First-principles data

AgBiTe2 (R-3m), R-3m symmetry prior to optimization by MS2 -> volume 28.1 A^3/atom [experiment: AgBiTe2 (P-3m1): volume 29.89 Å³/atom (diffraction)]
BaGe2Te3 (P-3m1), lattice parameters set to BaSn2Te3 values by DFT-r2SCAN -> theoretical lowest direct band-gap energy E_dir 1.217 eV
Li9NSe3 (Pm-3m) by DFT-PBEsol -> elastic tensor component C44 40.05 GPa, median photon energy hν for optical transitions 5.806 eV, Poisson's ratio νH in the Hill approximation 0.184, polycrystalline longitudinal sound velocity 5.640 km s⁻¹, polycrystalline shear wave velocity 3.511 km s⁻¹, θD from the mean sound velocity 477.9 K
MnRu2As (P4/mmm), up-up-down magnetic order by HISS -> magnetization M 0.32 μ_B/atom
InGa4N3Sb2 (Imm2) by DFT-r2SCAN -> D_calc 5.985 g/cm³, ⟨dNN⟩ 2.148 angstrom, cell parameter a 3.200 angstrom, b-axis lattice constant 3.274 angstrom, unit-cell parameter c 35.98 angstrom, mean distance d_avg of the 4 nearest atoms from the N site 2.013 angstrom
Rb2CsRhF6 (Fm-3m) by PBEsol+DMFT -> max. long-lived d moment (PM state) 0.000 μB, largest instantaneous d-shell moment m_inst 0.798 μB
SrMg2Au2Sn2 (R-3m) by optB88-vdW -> D(E) averaged from about 0.2 eV below to about 0.2 eV above EF 0.240 states/eV per atom
MnPtNi2 (P4/mmm), at a pressure of 2.5 GPa by optB88-vdW -> magnetization M 1.17 μ_B/atom
Ir5CuAl4 (P4/mmm), -1.5% biaxial strain in the (001) plane by rMS-RPBEl -> D(E) averaged from about 0.2 eV below to about 0.2 eV above EF 0.289 states/eV per atom
AlBiO3 (C2/m), (001) biaxial strain, ε∥ = +2%, ε⊥ = 0 by DFT-HSE06 -> theoretical lowest direct band-gap energy E_dir 4.199 eV, median photon energy hν for optical transitions 7.811 eV
HfSSe, nanosheet, lattice parameters set to TaSSe values by DFT (LDA) -> E_vac − E_CBM 5.83 eV
CaCu4In (F-43m), biaxial ε∥ = +3%, (110) plane by WC -> D(E) averaged from about 0.2 eV below to about 0.2 eV above EF 0.471 states/eV per atom